{"formula": "HgZnSe2", "sg": "R3m", "case": "(11-20) surface, 8.5 Å film", "xc": "Stillinger-Weber (force field)", "surface energy [J/m2]": 0.69}
{"formula": "ordered Ta₀.₅Nb₀.₅Al₃", "sg": "No. 123", "case": "Zn at the Al position (Zn_Al) (next to 8 Al and 4 Ta), 8.33% Zn-doped", "xc": "GGA-PBEsol", "density of states within about 0.4 eV of the Fermi level [states/eV per atom]": 0.226}
{"formula": "(1 0 0)-oriented Ga₃AsSb₂ surface", "sg": "No. 119", "case": "t_film = 8.5 Å", "xc": "PBEsol+D3(BJ)", "ionization energy [eV]": 4.50}
{"formula": "antiferrodistortive STO", "case": "neutral O vacancy (V_O) (4-fold site), 40-site supercell", "xc": "GGA-PBE", "remark": "doubtful: the moment doesn't fit the electron count, so bands are partly filled on this k-mesh", "net spin moment of the cell [μB]": 1.489, "largest spin moment on one atom [μB]": 0.162}
{"formula": "GaAlO3", "sg": "Pmn21", "case": "(100) surface, 7.7 Å film", "xc": "GGA-PBE", "remark": "doubtful: the cells may differ in a second way, such as a distortion that only some of them made, so their differences needn't come from the stated change", "electron affinity [eV]": 4.10}
{"formula": "Hg2SSe", "sg": "P3m1", "case": "Br substituting for Se, 1 in 9", "xc": "r²SCAN", "substitution energy [eV]": -0.25}
{"formula": "WMoCuLi₂O₈", "sg": "No. 1", "xc": "r²SCAN", "net moment [μB/atom]": 0.08}
{"formula": "AlInO₃", "sg": "No. 155", "case": "Cd at the Al position (Cd_Al), 25% Cd-doped", "xc": "GGA-PBEsol", "net spin moment of the cell [μB]": 1.001, "largest spin moment on one atom [μB]": 0.085}
{"formula": "SnGeSi₂O₈", "sg": "No. 1", "xc": "HSE06@PBE", "theoretical band gap [eV]": 5.03}
{"formula": "(1 0 0)-oriented NiFe₅ surface", "sg": "No. 65", "case": "t_film = 8.1 Å", "xc": "MACE-MPA-0 (machine-learned potential)", "surface energy [J/m2]": 2.34}
{"formula": "(0 0 1)-oriented orthorhombic perovskite SZO surface", "sg": "No. 62", "case": "t_film = 5.8 Å", "xc": "HSE06@PBE", "ionization energy [eV]": 6.55}
{"formula": "(1 0 0)-oriented CuAs₂ surface", "sg": "No. 58", "case": "t_film = 7.1 Å", "xc": "GGA-PBE", "work function [eV]": 4.21}
{"formula": "ZnCdSSe", "sg": "No. 160", "xc": "GGA-PBEsol", "volume [Å³/atom]": 23.4}
{"formula": "Mo₆SbS₈", "sg": "No. 148", "case": "Cl at the S position (Cl_S) (next to 4 Mo), 6.25% Cl-doped", "xc": "GGA-PBEsol", "remark": "doubtful", "density of states within about 0.4 eV of the Fermi level [states/eV per atom]": 0.300}
{"formula": "niobium diselenide", "sg": "No. 194", "case": "sheet, 1 layer thick", "xc": "rev-vdW-DF2", "work function [eV]": 5.72, "experimental value": "NbSe2 (P63/mmc): work function = 5.9 eV"}
{"formula": "rock salt indium(III) nitride", "sg": "No. 225", "case": "neutral H at an interstitial site (Hᵢ), 32-site supercell", "xc": "GGA-PBE", "density of states within about 0.4 eV of the Fermi level [states/eV per atom]": 0.053}
{"formula": "zinc-blende GaP", "sg": "F-43m", "case": "S substituting for P, 1 in 16", "xc": "PET-OMat-S (machine-learned potential)", "substitution energy [eV]": -0.11}
{"formula": "WVSe4", "sg": "P-6m2", "xc": "PBE+D3(BJ)", "density of states within about 0.4 eV of the Fermi level [states/eV per atom]": 0.292, "spin polarisation near the Fermi level [%]": -19.88, "largest spin moment on one atom [μB]": 0.838}
{"formula": "ZrHf₃Se₆Te₂", "sg": "No. 6", "case": "neutral Se vacancy (V_Se) (site 1 of 6), 24-atom cell, chemical potentials of the pure elements", "xc": "MACE-MPA-0+D3(BJ) (machine-learned potential)", "defect formation energy [eV]": 3.44}
{"formula": "Ca2In2O5", "sg": "Ima2", "case": "Ge substituting for In (4-fold site), 1 in 8", "xc": "GGA-PBE", "theoretical widest gap near the Fermi level [eV]": 0.982, "theoretical gap between filled and empty levels [eV]": 0.000}
{"formula": "Ti₂LaKO₆", "sg": "No. 121", "xc": "MACE-MPA-0+D3(BJ) (machine-learned potential)", "energy of formation [eV/atom]": -3.25}
{"formula": "ZrSSe", "sg": "No. 74", "case": "P at the Se position (P_Se), site fraction 1/8", "xc": "AM05", "remark": "doubtful: it includes the strain energy of another functional's geometry", "substitution energy [eV]": 2.09}
{"formula": "Sn2GeSi5", "sg": "Cmm2", "case": "As substituting for Si (site 3 of 3), 1 in 20", "xc": "r²SCAN", "remark": "doubtful: it includes the strain energy of another functional's geometry", "substitution energy [eV]": 0.29}
{"formula": "low cristobalite (silicon dioxide)", "xc": "MACE-MPA-0+D3(BJ) (machine-learned potential)", "energy of formation [eV/atom]": -2.99, "experimental value": "formation enthalpy = -908.3 kJ/mol (298 K)"}
{"formula": "NiIrSi2", "sg": "Pmn21", "case": "(100) surface, 3.4 Å film", "xc": "MACE-MPA-0 (machine-learned potential)", "remark": "doubtful", "surface energy [J/m2]": 1.41}
{"formula": "(0001)-oriented Al₂Ni₉Ge surface", "sg": "No. 164", "case": "t_film = 18.3 Å", "xc": "GGA-PBEsol", "mean distance to the nearest neighbour [Å]": 2.463, "distance between the film's outermost nuclei [Å]": 16.41, "shortest distance between two atoms [Å]": 2.445}
{"formula": "(1 1 1)-oriented cobalt surface", "sg": "No. 225", "case": "t_film = 10.1 Å", "xc": "RPBE", "density of states within about 0.2 eV of the Fermi level [states/eV per atom]": 1.107, "spin polarisation near the Fermi level [%]": -72.72, "largest spin moment on one atom [μB]": 1.822}
{"formula": "Bi₂InTlF₈", "sg": "No. 8", "xc": "HSE06@PBE", "theoretical band gap [eV]": 4.25}
{"formula": "(0 0 1)-oriented ordered PtGe₀.₅Si₀.₅ surface", "sg": "No. 14", "case": "t_film = 7.3 Å", "xc": "r2SCAN+rVV10", "density of states within about 0.2 eV of the Fermi level [states/eV per atom]": 0.334}
{"formula": "(11-20)-oriented ZnK₄P₂ surface", "sg": "No. 166", "case": "t_film = 14.1 Å", "xc": "MACE-MPA-0 (machine-learned potential)", "surface energy [J/m2]": 0.30}
{"formula": "sodium bismuthide", "sg": "No. 225", "case": "neutral Bi vacancy (V_Bi), 32-site supercell", "xc": "r²SCAN", "net spin moment of the cell [μB]": 1, "largest spin moment on one atom [μB]": 0.029}
{"formula": "Ga2TeSe", "sg": "R3m", "case": "sheet, 3 layers", "xc": "LDA", "theoretical smallest direct gap [eV]": 0.620, "experimental value": "GaTe0.5Se0.5 (alloy, monoclinic, C2/m): band gap = 1.8 eV (nanostructure, photoluminescence)"}